{"compound": "ScTi4Rh5", "space_group": "P4/mmm", "system": "(110) surface, 8.4 Å film", "method": "DFT-LDA", "work function φ [eV]": 3.91}
{"compound": "TiCu3", "space_group": "Pmmn", "system": "(100) surface, 6.4 Å film", "method": "DFT (PBEsol)", "work function φ [eV]": 4.60}
{"compound": "BaMoO4", "space_group": "C2/c", "system": "calcium substituting for molybdenum (Ca_Mo), substituted fraction x = 1/4", "method": "DFT-LDA", "remark": "doubtful: it includes the strain energy of another functional's geometry", "substitution energy E_sub [eV]": 8.57}
{"compound": "Ga5N2PAs2", "space_group": "R3m", "method": "DFT (r2SCAN)", "bulk modulus B_0 [GPa]": 97}
{"compound": "CsTe2O6", "space_group": "Fd-3m", "system": "neutral xenon interstitial (Xe_i), relative to the pure elements, supercell of 36 atoms", "method": "r²SCAN+D3(BJ)-ATM", "remark": "doubtful: it includes the strain energy of another functional's geometry", "defect formation energy [eV]": 4.17}
{"compound": "BaPbTi2O6", "space_group": "Amm2", "system": "neutral vacancy on the titanium sublattice (V_Ti), 30-site supercell", "method": "ωB97X", "calculated highest occupied to lowest unoccupied eigenvalue gap [eV]": 5.798}
{"compound": "Ti5Zn2Al (100)", "space_group": "I4/mmm", "system": "7.9 Å thick layer", "method": "hybrid DFT (HSE06)", "N(E) within ~0.2 eV of E_F [states/eV per atom]": 0.588}
{"compound": "AuBS2", "space_group": "P2_1", "method": "DFT (r2SCAN)", "mass per unit volume [g cm⁻³]": 6.223, "nearest-neighbor distance averaged over all atoms [angstrom]": 1.958, "cell length a [angstrom]": 4.355, "unit-cell edge length b [angstrom]": 4.795, "c [angstrom]": 6.954, "angle between the a and c axes of the conventional cell [°]": 92.46}
{"compound": "Au3In5Sb", "space_group": "Imm2", "method": "hybrid DFT (HSE06)", "calculated bandgap energy [eV]": 0.00}
{"compound": "TiWN2", "space_group": "P3m1", "system": "neutral Ti vacancy (site 2 of 2), 32-atom cell", "method": "v2-sregTM", "N(E) within ~0.4 eV of E_F [states/eV per atom]": 0.489}
{"compound": "HgO", "space_group": "P3_221", "system": "manganese substituting for mercury (Mn_Hg), substituted fraction x = 1/12", "method": "hybrid DFT (HSE06)", "calculated largest gap near E_F [eV]": 0.932, "calculated highest occupied to lowest unoccupied eigenvalue gap [eV]": 0.197, "net spin magnetization integrated over the cell [μB]": 5, "largest on-site spin moment [μB]": 4.074, "observed": "undoped HgO (Pnma): band gap = 2.2 eV (at an unstated temperature)"}
{"compound": "Ta5Rh", "space_group": "P4/mmm", "method": "PET-OMAD-S (machine-learned potential)", "formation enthalpy [eV atom⁻¹]": -0.18}
{"compound": "MnFe3Co2Ni4", "space_group": "Pmm2", "method": "hybrid DFT (HSE06)", "remark": "doubtful: it relaxed to a cell whose proportions differ from the given one's by over 8%", "net magnetization [Bohr magnetons per atom]": 2.07}
{"compound": "L12 Fe3Ga", "space_group": "Pm-3m", "system": "palladium substituting for iron (Pd_Fe), substituted fraction x = 1/24", "method": "DFT (r2SCAN)", "remark": "doubtful: it includes the strain energy of another functional's geometry", "substitution energy E_sub [eV]": -0.04}
{"compound": "ordered MoS1.5Se0.5", "space_group": "P-6m2", "method": "HSE06+D3(BJ)", "calculated largest gap near E_F [eV]": 1.237, "calculated highest occupied to lowest unoccupied eigenvalue gap [eV]": 1.237, "observed": "MoS1.5Se0.5 (alloy, P63/mmc): optical gap = 1.79 eV (1 layer, photoluminescence)"}
{"compound": "Ti3Ir2Ge3", "space_group": "P-62m", "system": "(10-10) surface, 6.1 Å film", "method": "SOGGA", "N(E) within ~0.2 eV of E_F [states/eV per atom]": 0.820}
{"compound": "KZnP", "system": "(11-20)-cut slab, thickness: approx. 8 Å", "method": "N12", "calculated bandgap energy [eV]": 1.53}
{"compound": "CeNi2", "space_group": "Fd-3m", "system": "Pt substituting for Ni, 1 in 16", "method": "DFT (r2SCAN)", "cell length a [angstrom]": 7.164, "doped-site bond distance d_avg, averaged over the 6 nearest neighbours [angstrom]": 2.583, "volume change per atom [%]": 1.904}
{"compound": "Ti2VFe", "space_group": "P4/mmm", "system": "Ta substituting for V, 1 in 8", "method": "OFR2", "N(E) within ~0.4 eV of E_F [states/eV per atom]": 0.997}
{"compound": "Cs2Te3 (110)", "space_group": "Cmc2_1", "system": "13.7 Å thick layer", "method": "DFT (PBEsol)", "calculated bandgap energy [eV]": 0.72}
{"compound": "Ti9InAl2", "space_group": "P4/mmm", "system": "neutral vacancy on the titanium sublattice (V_Ti) (site 2 of 4), relative to the pure elements, supercell of 24 atoms", "method": "PET-OMAD-S (machine-learned potential)", "defect formation energy [eV]": 2.14}
{"compound": "ScWCr4", "space_group": "F-43m", "method": "DFT (r2SCAN)", "formation enthalpy [eV atom⁻¹]": 0.24}
{"compound": "LiFeSn2O6 (001)", "space_group": "C2/c", "system": "11.0 Å thick layer", "method": "TASK", "remark": "not the ground state", "net magnetization [Bohr magnetons per atom]": 0.50}
{"compound": "IrRu3Pt2Ni2Si8", "space_group": "Cm", "method": "DFT (PBEsol)", "N(E) within ~0.4 eV of E_F [states/eV per atom]": 0.424, "mixing energy relative to Ir2PtNiSi4 and Ru2PtNiSi4 in the Amm2 structure [meV/atom]": -5.858}
{"compound": "Sr2PdIn2 (001)", "space_group": "C2/m", "system": "11.0 Å thick layer", "method": "HSEsol", "remark": "doubtful: it includes the strain energy of another functional's geometry", "surface energy [J/m²]": 0.69}
{"compound": "PdZn8", "space_group": "I4/mmm", "method": "DFT (r2SCAN)", "mean atomic volume [Å^3/atom]": 13.9}
{"compound": "BaGaGeH", "space_group": "P3m1", "system": "neutral germanium self-interstitial (Ge_i), relative to the pure elements, supercell of 36 atoms", "method": "DFT (r2SCAN)", "defect formation energy [eV]": 3.95}
{"compound": "ZnAl4As4Se", "space_group": "R3m", "method": "sX-LDA", "electron effective mass [m₀]": 0.34}
{"compound": "CsOsNO3", "space_group": "Pnma", "method": "r²SCAN+D3(BJ)-ATM", "calculated largest gap near E_F [eV]": 3.299, "calculated highest occupied to lowest unoccupied eigenvalue gap [eV]": 3.299}
{"compound": "α-Cu3V2O8", "system": "tungsten substituting for vanadium (W_V), substituted fraction x = 1/4", "method": "hybrid DFT (HSE06)", "calculated highest occupied to lowest unoccupied eigenvalue gap [eV]": 0.316, "net spin magnetization integrated over the cell [μB]": 5, "largest on-site spin moment [μB]": 0.752}
{"compound": "CoIn8 (10-10)", "space_group": "P-62m", "system": "20.2 Å thick layer", "method": "DFT-LDA", "remark": "doubtful: it includes the strain energy of another functional's geometry", "surface energy [J/m²]": 0.67}
{"compound": "MgAu2Sn (110)", "space_group": "Fm-3m", "system": "9.5 Å thick layer", "method": "DFT (PBEsol)", "N(E) within ~0.2 eV of E_F [states/eV per atom]": 0.349}